Computed values

According to HSE06+D3(BJ), PdSe2 in Pa-3 has an electronic density of states near the Fermi level (within about 0.4 eV) of 0.418 states/eV per atom and an E − E_1T of 30.23 meV/atom.
According to LDA, C10H8Cl2F2N2Pt in P-1, #2 (at 0.5 gigapascals) (remark: doubtful) has a hole effective mass (harmonic mean over directions) of 8.422 m_e.
According to PBEsol, lanthanum lutetium iridium telluride (LaLu5IrTe2) in Amm2, #38 has an electronic density of states near the Fermi level (within about 0.2 eV) of 0.741 states/eV per atom.
At the PBEsol level, FePt4Ni4 intermetallic in I4/mmm, #139 shows a ΔHf of -0.14 eV/atom.
According to r2SCAN, RhPt2Cu4Ni intermetallic in I4/mmm, #139 ((001) biaxial strain, ε = -1%) has an atomic volume of 12.7 Å³ per atom.
At the PBEsol level, Cu2HPTe4 in P1, #1 shows a ΔHf of 0.10 eV/atom.
At the r2SCAN level, WPS5 in C2/c, #15 shows an atomic volume of 21.7 Å³ per atom.
At the r2SCAN level, Cd2NiC10N4O8H14Cl4 in P-1, #2 shows a θD^el of 275.1 K.
At the r2SCAN level, NaAl2S3I in Cm, #8 shows a ΔHf of -1.29 eV/atom.
At the r2SCAN-L level, Co2Al2Sn intermetallic in P-3m1, #164 shows an electronic density of states near the Fermi level (within about 0.2 eV) of 0.707 states/eV per atom.
According to vdW-DF-C09, cesium iron oxide (Cs3FeO4) in I4/mmm, #139 (remark: doubtful: it includes the strain energy of another functional's geometry) has a ΔHf of -1.54 eV/atom.
According to r2SCAN, Zr2CoNi intermetallic in Amm2, #38 has a ΔHf of -0.36 eV/atom.
At the LDA level, ZrTi3Co2Ni2Ge4 in Pm (at 1.5 GPa) shows a calculated energy band gap of 0.00 eV.
According to LDA, CrMn2Pt in Fm-3m (remark: doubtful) has a ΔHf of 0.14 eV/atom.
At the HISS level, PuAl3 in R-3m (+3.6% uniaxial strain along [11-20]) (remark: not the ground state) shows a magnetic moment per atom of 1.27 μ_B/atom.
At the SevenNet-l3i5 (machine-learned potential) level, Ta5WCo6 intermetallic in Immm, #71 shows a ΔHf of -0.15 eV/atom.
According to PBEsol, K2SnI6 in Fm-3m (remark: without LO-TO splitting) has a top zone-centre optical mode of 162 cm⁻¹.
Experimentally, unstrained WAlO4 (C2/m) has a volume of 9.78 Å³/atom (diffraction). At the HSE06 level, tungsten aluminum oxide (WAlO4) in Cmmm, #65 (-1.5% [010] uniaxial strain) shows an atomic volume of 9.8 Å³ per atom.
At the optB88-vdW level, KHBr2 in I4/mcm, #140 shows a second-order elastic constant C13 of 12.90 GPa, a second-order elastic constant C33 of 23.99 GPa, a second-order elastic constant C44 of 5.82 GPa, a Voigt-Reuss-Hill Poisson ratio ν_VRH of 0.313, a longitudinal sound speed in the polycrystalline material of 3.178 km s⁻¹ and a speed of sound (shear waves, polycrystal) of 1.658 km s⁻¹.
At the r2SCAN level, Ti4Mn3Fe in I4/mmm (+1.6% uniaxial strain along [001]) shows an electronic density of states near the Fermi level (within about 0.4 eV) of 1.101 states/eV per atom, an energy relative to the unstrained structure of 3.028 meV/atom and an axial stress under uniaxial loading (tensile positive) of 4.646 GPa.
At the r2SCAN level, lithium lutetium chloride (LiLuCl4) in I4_1/a, #88 shows a calculated direct band gap of 5.332 eV.
At the r2SCAN level, Sn2SeSO10 in C2 (at 6 GPa) shows a calculated direct band gap of 3.169 eV.
According to PBEsol, K4Au2PBi in Amm2, #38 (remark: doubtful) has a hole effective mass (harmonic mean over directions) of 1.154 m_e.
At the HSE12s level, lanthanum tin nitride (La3SnN2) in I4/mmm, #139 (at 3 gigapascals) shows an electronic density of states near the Fermi level (within about 0.2 eV) of 0.361 states/eV per atom.
According to MGGAC, tungsten titanium iridium oxide (WTi2IrO8) in Cmm2, #35 ([001] axis strained by +1.5%, remaining dimensions unchanged) has an electronic density of states near the Fermi level (within about 0.4 eV) of 0.250 states/eV per atom.
According to v2-sregTM, cesium sodium manganese hydride (Cs2NaMnH6) in P-3m1, #164 has a magnetic moment per atom of 0.20 μ_B/atom.
At the r2SCAN level, Ru4ZnGa5 intermetallic in P4/mmm, #123 shows an electronic density of states near the Fermi level (within about 0.2 eV) of 0.517 states/eV per atom, a second-order elastic constant C11 of 269.3 GPa, a second-order elastic constant C12 of 148.6 GPa, a second-order elastic constant C13 of 129.0 GPa and a second-order elastic constant C33 of 298.9 GPa.
Experiment gives CdS (P63mc) an electron mass of 0.2 m_e (300 K). At the M06-SX level, cadmium monosulfide (CdS) in R-3m, #166 shows an electron effective mass m* of 0.16 m_e.
At the r2SCAN level, yttrium nickel boride (YNi4B) in P6/mmm, #191 (at 2.5 gigapascals) shows a dilatation ΔV/V of -1.402 %.
Experiment gives unstrained La3Ga5SnO14 (P321) a volume of 13.19 Å³/atom (diffraction). At the PBEsol level, La3Ga5SnO14 in P321 (-2% biaxial strain in the (0001) plane) shows an atomic volume of 12.9 Å³ per atom.
At the PBEsol level, BaSrNi6 intermetallic in R-3m, #166 shows an atomic volume of 18.1 Å³ per atom.
At the r2SCAN+D3(BJ) level, C6H6S6 in P21/c (+1.6% uniaxial strain along [010]) shows a hole effective mass (harmonic mean over directions) of 3.720 m_e.